Computed values

LaAlSi in I41md, -1% biaxial strain in the (001) plane by DFT-PBE → total energy per atom referenced to zero strain 1.947 meV atom⁻¹, average in-plane stress (tensile positive) -1.372 GPa
Mo4SSe7 in Cm, at 2 GPa by PBE+D3(BJ) → longest S–neighbour distance in the first coordination sphere 2.402 angstrom, ΔV/V -3.438 %
Sb2Te3, two-dimensional crystal by DFT-PBE → ionization energy 5.02 eV
Mo2SSe2Te in P3m1 by PBE+D3(BJ) → length of lattice vector a 3.296 angstrom, length of lattice vector c 12.82 angstrom, volumetric mass density 7.015 g/cm^3, average distance from each atom to its closest neighbor 2.522 angstrom
GaIn2P3 in I-4m2 by MACE-MPA-0 (machine-learned potential) → atomic volume 24.7 A^3/atom
InNaCs2F6 in Fm-3m by DFT-PBEsol → G_VRH 20.44 GPa, E_VRH 52.00 GPa, second-order elastic constant C11 63.58 GPa, second-order elastic constant C12 25.14 GPa, second-order elastic constant C44 21.31 GPa
LiPdGa2 in Fm-3m, at 5 GPa by DFT (r2SCAN) → atomic volume 13.6 A^3/atom; vs expt.: LiPdGa2 (Fm-3m) at ambient pressure: volume = 13.87 Å³/atom (diffraction)
cubic perovskite CdCsF3 in Pm-3m, +2% uniaxial deformation along [110] by DFT-PBEsol → volumetric mass density 5.579 g/cm^3, average distance from each atom to its closest neighbor 2.416 angstrom, d_min(Cs–first shell) 3.131 angstrom, longest Cs–neighbour distance in the first coordination sphere 3.225 angstrom, mean lateral strain ε_lat -0.652 %; vs expt.: unstrained CdCsF3 (perovskite (cubic), Pm-3m): density = 5.639 g/cm³ (298 K, X-ray)
SnGeSiSe6 in P2, +0.8% biaxial strain in the (100) plane by MACE-MPA-0 (machine-learned potential) → atomic volume 38.4 A^3/atom
MoReAg2O6 in R-3 by rSCAN (remark: doubtful: it includes the strain energy of another functional's geometry) → formation enthalpy -1.36 eV per atom
AgRbI2 in P-3m1 by PBE+D3(BJ) → atomic volume 36.8 A^3/atom
CeCo2SnGe in I4mm by PET-OMat-S (machine-learned potential) → K0 95 GPa